Calculated properties

[hybrid DFT (HSE06)] BAl2P2As (P3m1): formation energy = -0.38 eV/atom
[rVV10] C22F14 (P21/c), -1% biaxial strain in the (010) plane: volume = 10.7 Å³/atom [experiment: unstrained C22F14 (P21/c): volume = 11.07 Å³/atom (173 K, diffraction)]
[PET-OMat-S (machine-learned potential)] Ti-Fe-Pd compound Ti2FePd9 (P4/mmm): formation energy = -0.47 eV/atom
[PBEsol+DMFT] ZrCrSi4C6 (Pmm2), -1% uniaxial deformation along [001]: theoretical band gap = 0.00 eV
[MACE-MPA-0 (machine-learned potential)] Cu-Al-Pt compound Cu10AlPt (P-62m): volume = 12.5 Å³/atom
[DFT (PBEsol)] W-Mo-Ir-Ni compound WMoIr2Ni4 (Amm2): density = 14.83 g/cm³, mean distance to the nearest neighbour = 2.558 Å, lattice constant a = 4.230 Å, lattice constant b = 5.283 Å, lattice constant c = 9.006 Å, mean distance from the Ni site to its 12 nearest neighbours = 2.607 Å
[SevenNet-l3i5+D3(BJ) (machine-learned potential)] C18H10Cl2N2 (P21/c) (remark: doubtful: it relaxed to a cell whose proportions differ from the given one's by over 8%): formation energy = -0.05 eV/atom
[PET-MAD-S 1.6 (machine-learned potential)] Mg-Y-Ga compound MgY3Ga2 (P4/mmm): shear modulus (Hill average) = 24.55 GPa, Young's modulus (Hill average) = 64.13 GPa, elastic constant C11 = 76.41 GPa, elastic constant C12 = 46.73 GPa, elastic constant C13 = 46.02 GPa, elastic constant C33 = 67.32 GPa
[DFT (LDA)] Ge3SSeTe (Cm) (remark: doubtful: it includes the strain energy of another functional's geometry): formation energy = -0.22 eV/atom
[hybrid DFT (HSE06)] La2Ni2O7 (Fd-3m): bulk modulus = 184 GPa
[DFT (r2SCAN)] Ir-Co-Pt compound Ir2CoPt (P4mm), ferromagnetic alignment: density of states within about 0.4 eV of the Fermi level = 1.012 states/eV per atom, spin polarisation near the Fermi level = -17.64 %, largest spin moment on one atom = 2.028 μB
[PET-OMAD-S (machine-learned potential)] molybdenum zirconium tungsten carbide MoZrW2C4 (P2/m): volume = 10.7 Å³/atom
[DFT (PBEsol)] Nb3MnO6 (P6322): volume = 11.7 Å³/atom [experiment: Nb3MnO6 (Immm): volume = 11.77 Å³/atom (298 K, diffraction)]
[MACE-MPA-0 (machine-learned potential)] ruthenium iron phosphide RuFeP4 (P2/m), (001) biaxial strain, ε = -1%: energy relative to the unstrained cell = 3.447 meV/atom, mean in-plane stress, positive in tension = -4.084 GPa
[DFT (r2SCAN)] BaAg2GeSe3S (Cm), (010) biaxial strain, ε = +0.75%: energy relative to the unstrained cell = 0.554 meV/atom, mean in-plane stress, positive in tension = 0.512 GPa
[HSE06+D3] C7H4BrNS (P21), under 4.5 GPa: electron effective mass = 1.42 m_e
[hybrid DFT (HSE06)] beta-lithium orthotantalate, -1% uniaxial deformation along [001]: lattice constant a = 8.501 Å, lattice constant b = 8.549 Å, lattice constant c = 9.182 Å, density = 5.942 g/cm³, mean distance to the nearest neighbour = 1.965 Å, shortest distance from O to its first shell of neighbours = 1.881 Å [experiment: Li3TaO4 (C2/c): a = 8.508, b = 8.516, c = 9.338 Å (diffraction, on the paper's own axes)]
[DFT (r2SCAN)] niobium molybdenum magnesium carbide NbMoMgC (P-3m1): volume = 15.2 Å³/atom
[MS-B86bl] Ti-W compound Ti4W5 (P-3m1): formation energy = 0.03 eV/atom
[MACE-MPA-0 (machine-learned potential)] manganese chromium boride Mn2CrB6 (P6/mmm): elastic constant C44 = 185.4 GPa, Poisson's ratio (Hill average) = 0.184, longitudinal speed of sound in a polycrystal = 9.273 km/s, transverse speed of sound in a polycrystal = 5.770 km/s, elastic Debye temperature = 975.0 K
[DFT (LDA)] C17H15AsO4 (P1): theoretical band gap = 2.85 eV
[PBEsol+SOC] Ta-Co compound Ta7Co (I4/mmm): theoretical band gap = 0.00 eV
[hybrid DFT (HSE06)] Tl2CrFCl3 (Immm): density = 5.402 g/cm³, mean distance to the nearest neighbour = 2.568 Å, lattice constant a = 3.978 Å, lattice constant b = 5.436 Å, lattice constant c = 16.66 Å, mean distance from the Cr site to its 2 nearest neighbours = 1.989 Å
[hybrid DFT (HSE06)] Co-Ag compound Co4Ag3 (I4/mmm): theoretical band gap = 0.00 eV
[rVV10] gupeiite (triiron silicide): density of states within about 0.2 eV of the Fermi level = 0.861 states/eV per atom, mean Fermi velocity = 2.242 10⁵ m/s, spin polarisation near the Fermi level = 1.58 %, shear modulus (Hill average) = 97.94 GPa, Young's modulus (Hill average) = 254.4 GPa, elastic constant C11 = 283.6 GPa [experiment: shear modulus = 88 GPa (experimental value quoted from Rausch and Kayser), Young's modulus = 200 GPa (polycrystal, 293 K, flexural resonance), C11 = 232 GPa (single crystal, 293 K, ultrasonic)]
[DFT (LDA)] SnAs4Se7 (P-3m1): theoretical smallest direct gap = 0.288 eV
[HSE12] Ca-Pd-Zn compound Ca2Pd2Zn (Immm), +1.8% shear, axes [010] and [100]: density of states within about 0.2 eV of the Fermi level = 0.302 states/eV per atom, energy relative to the unstrained cell = 0.819 meV/atom, shear stress = 0.663 GPa
[LDA (VWN)] GdPd2Si2 (I4/mmm): theoretical band gap = 0.00 eV
[rMS-RPBEl] hexagonal URe2, +1% uniaxial deformation along [0001]: density of states within about 0.4 eV of the Fermi level = 1.710 states/eV per atom
[DFT (PBEsol)] hafnium niobium molybdenum nitride Hf4NbMoN6 (Amm2) (remark: without LO-TO splitting): highest zone-center phonon = 663 cm-1
[AM05] Co-Fe-Ni compound CoFe3Ni4 (P4/mmm), +4.5% shear, axes [100] and [001]: density of states within about 0.2 eV of the Fermi level = 0.776 states/eV per atom, spin polarisation near the Fermi level = -46.00 %, largest spin moment on one atom = 2.480 μB
[DFT (r2SCAN)] ordered Ta0.8Nb0.2Mo (P4/mmm), +2.25% shear, axes [100] and [001]: density of states within about 0.2 eV of the Fermi level = 0.643 states/eV per atom, energy relative to the unstrained cell = 1.057 meV/atom, shear stress = 1.190 GPa